Computed values

| Compound | Symmetry | Case | Theory | Remark | Result | expt. |
|---|---|---|---|---|---|---|
| Cs2PdBr3Cl | Amm2 | - | PBEsol+SOC | doubtful | electron effective mass m* 1.27 m0 | - |
| hexagonal gallium(III) phosphide | - | - | DFT-LDA | - | calculated bandgap energy 1.3 eV | GaP (P63mc): band gap = 2.19 eV (nanostructure, film, 10 K, photoluminescence excitation) |
| double perovskite Sr2AlTaO6 | Fm-3m | - | DFT-LDA | doubtful: it includes the strain energy of another functional's geometry | formation energy per atom -3.7 eV atom⁻¹ | - |
| Cu2Sn3 | P-3m1 | - | rMS-RPBEl | - | electronic DOS in a window of about ±0.2 eV centered on the Fermi energy 0.392 states/eV per atom | - |
| ZnAg3 | Pmmm | - | HISS | - | electronic DOS in a window of about ±0.2 eV centered on the Fermi energy 0.204 states/eV per atom; ⟨v_F⟩ 13.63 10⁵ m/s | - |
| barium zinc silicide (BaZn3Si) | I4mm | - | PET-MAD-S 1.6 (machine-learned potential) | - | volume 21 Å³ per atom | - |
| LuCoPO | P4/nmm | (001) biaxial strain, ε = -0.75% | r2SCAN meta-GGA | without LO-TO splitting | highest Γ-point phonon frequency 584 cm-1 | - |
| TaSi2C3 | P3m1 | uniaxial strain ∥ [0001]: +2% | MACE-MPA-0 (machine-learned potential) | - | strain energy 4.699 meV atom⁻¹; tension-positive uniaxial stress 6.450 GPa | - |
| Pt-Ag-Cu compound Pt3Ag2Cu | P-3m1 | uniaxial strain ∥ [11-20]: +1% | EAM (force field) | - | lowest zone-centre optic mode frequency (negative when imaginary) 34.16 cm-1 | - |
| GdCuOSe | P4/nmm | uniaxial strain ∥ [100]: +0.75% | HSE06 hybrid DFT | - | volume 17 Å³ per atom | - |
| Hf-Sc-In compound HfScIn | P4/nmm | - | DFT (PBEsol) | - | bulk modulus K 78 GPa | - |
| Nb-Mo compound NbMo2 | Cmcm | pressurized to 4 GPa | r2SCAN meta-GGA | - | lowest zone-centre optic mode frequency (negative when imaginary) 144.1 cm-1 | - |
| Co-Pd-Pt compound Co4PdPt3 | I4/mmm | - | HSE06 hybrid DFT | doubtful: it relaxed to a cell whose proportions differ from the given one's by over 8% | volume 14 Å³ per atom | - |
| Sr-Ca-Ga compound SrCa2Ga | P4mm | - | DFT (PBEsol) | - | Debye temperature from elastic constants 227.7 K | - |
| GaAlB2P4 | Pm | (100) biaxial strain, ε = -1.6% | r2SCAN meta-GGA | - | strain energy 7.277 meV atom⁻¹; average in-plane stress (tensile positive) -4.687 GPa | - |
| Ni5In | C2/m | - | PET-OMat-S (machine-learned potential) | - | Voigt–Reuss–Hill shear modulus 61.44 GPa; aggregate Young's modulus Y (VRH) 164.3 GPa; ν_VRH 0.337; longitudinal sound velocity v_l (polycrystalline) 5.205 km/s; transverse sound velocity v_t of the polycrystalline aggregate 2.580 km/s; Debye temperature from elastic constants 374.1 K | - |
| nickel germanide | P63/mmc | - | r2SCAN meta-GGA | - | mass per unit volume 7.929 g/cm³; mean nearest-neighbour (NN) spacing 2.413 angstrom; a-axis lattice constant 3.605 angstrom; c-axis length 4.889 angstrom; avg. NN distance at the Ge site (6 neighbors) 2.413 angstrom | - |
| In4P2AsSb | P-4m2 | - | PET-OMat-S (machine-learned potential) | - | lowest zone-centre optic mode frequency (negative when imaginary) 40.88 cm-1; average lattice thermal conductivity at 300 K 10.90 W/m·K; κ_L perpendicular to c at 300 K 12.08 W/m·K; lattice thermal conductivity in the c direction at 300 K 8.527 W/m·K; isotropic average of the lattice thermal conductivity tensor at 300 K in the absence of isotopic disorder 10.93 W/m·K | - |
| TiWMo2Si8 | P4/mmm | - | DFT (PBEsol) | - | lowest zone-centre optic mode frequency (negative when imaginary) 110.7 cm-1; ρ_ab (phonon-limited, 300 K) 14.77 micro-ohm cm; c-axis electron-phonon resistivity at 300 K 130.6 micro-ohm cm; electron-phonon coupling strength λ 0.265; conduction-electron mean free path at 300 K 17.46 nm | - |
| In5As2Sb3 | Imm2 | - | DFT (PBEsol) | - | lowest zone-centre optic mode frequency (negative when imaginary) 35.04 cm-1; average lattice thermal conductivity at 300 K 8.908 W/m·K; isotropic average of the lattice thermal conductivity tensor at 300 K in the absence of isotopic disorder 8.926 W/m·K | - |
| TiSiC2 | R3m | -1% uniaxial strain along [0001] | PBEsol+DMFT | - | largest lasting magnetic moment of any d shell in the paramagnetic regime 0.000 Bohr magnetons; largest instantaneous d-shell magnetic moment 1.463 Bohr magnetons | - |
| chromium palladium nickel phosphide (Cr2PdNi3P3) | Amm2 | - | PBEsol+SOC | - | electronic DOS in a window of about ±0.4 eV centered on the Fermi energy 0.694 states/eV per atom; maximum site-projected spin moment 2.063 Bohr magnetons; maximum absolute local orbital moment 0.021 Bohr magnetons | - |
| CsHI2 | C2/c | - | rVV10 | - | directionally averaged hole effective mass (harmonic mean) 0.856 m0; Voigt–Reuss–Hill shear modulus 2.41 GPa; aggregate Young's modulus Y (VRH) 6.65 GPa; ν_VRH 0.378; longitudinal sound velocity v_l (polycrystalline) 1.839 km/s | - |
| cubic boron arsenide | - | uniaxial strain ∥ [001]: -1% | TASK | - | calculated bandgap energy 1.4 eV | unstrained BAs (cubic, F-43m): band gap = 1.81 eV |